compound; space group; case; method; remark; cell volume per atom [Å³ per atom]; observed
titanium disulfide; #194; -1.5% uniaxial strain along [0001]; LDA; -; 17.5; unstrained TiS2 (C2/m): volume 39.12 Å³/atom (diffraction)
α-HScO2; -; -; GGA-PBE; -; 10.1; -
AlBN2; #160; -; PET-MAD-S 1.6 (machine-learned potential); -; 8.2; -
thortveitite-type cadmium pyroarsenate; -; -; PET-MAD-S 1.6 (machine-learned potential); -; 13.7; volume 13.55 Å³/atom (293 K, diffraction)
Cu2GaAl2; P3m1; -; GGA-PBEsol; -; 14.6; -
Pb2FeI6; #225; -; LDA; -; 30.4; -
Ti2CrCN2; #156; -; GGA-PBE; -; 9.5; -
FeCo2Pt; Cm; +0.75% uniaxial strain along [001]; SevenNet-l3i5 (machine-learned potential); -; 12.4; -
Zn2PI; P3m1; -; MACE-MPA-0+D3(BJ) (machine-learned potential); -; 25.3; -
BaBrI; P3m1; -; rev-vdW-DF2; -; 45.7; -
ordered Mg0.6Zn0.4O; #12; +1.6% biaxial strain in the (001) plane; PET-OMAD-S (machine-learned potential); -; 9.7; -
Bi2ScAlO6; #123; -; GGA-PBEsol; -; 11.8; -
rutile TiO2; P42/mnm; -; GGA-PBEsol; -; 10.4; volume 10.41 Å³/atom (diffraction)
PdNiSi2; #31; +2.4% uniaxial strain along [010]; GGA-PBEsol; -; 13.3; -
Sn2CGe; #115; -; PET-OMat-S (machine-learned potential); -; 22.6; -
VCr2AlO6; #146; -; GGA-PBE; not the ground state; 9.7; -
4H-zinc sulphide; -; started as P63mc (form 2); GGA-PBE; -; 20.2; volume 19.81 Å³/atom (4-layer polytype, diffraction)
AlB2-type CrB2; P6/mmm; at 8 GPa; r²SCAN; doubtful; 7.6; CrB2 (P6/mmm) at ambient pressure: volume 7.82 Å³/atom (diffraction)
ordered Zn0.25Hg0.75Te; #215; -; Stillinger-Weber (force field); -; 32.3; -
SrTi2HfO6; #155; at 3 GPa; GGA-PBE; -; 11.7; -
hafnium(IV) nitride; #227; -; GGA-PBE; -; 13.5; Hf3N4 (I-43d): volume 10.75 Å³/atom (diffraction)
Zr2Sn2S7Se; #156; at 2 GPa; r²SCAN+rVV10; -; 22.2; -
NbMoC2; #25; -; SCAN; -; 11.0; -
Ba2MgB6O12; #148; at 4.5 GPa; MACE-MPA-0 (machine-learned potential); -; 11.3; Ba2MgB6O12 (R-3) at ambient pressure: volume 11.57 Å³/atom (293 K, diffraction)
ordered Cd0.5Zn0.5Se; #160; +2% biaxial strain in the (0001) plane; PBE+D3(BJ); -; 26.0; -
InNa3O2; #47; -; SevenNet-0 (machine-learned potential); -; 17.8; -
ordered Sn0.25Si0.25Ge0.5; #186; +1.6% biaxial strain in the (0001) plane; GGA-PBEsol; -; 25.6; -
Th2AsO2I; #99; -; r²SCAN; -; 22.9; -
ordered W0.5Mo0.5Se2; #59; -; PBE+D3(BJ); -; 19.8; -
La2AlGaO6; #148; at 20 GPa; GGA-PBE; -; 10.6; -
GaAlO3; R3c; -1.2% biaxial strain in the (0001) plane; PET-OMat-S (machine-learned potential); -; 9.2; -
NaCl-type yttrium monoselenide; -; -; MACE-MPA-0 (machine-learned potential); -; 24.1; volume 23.76 Å³/atom (diffraction)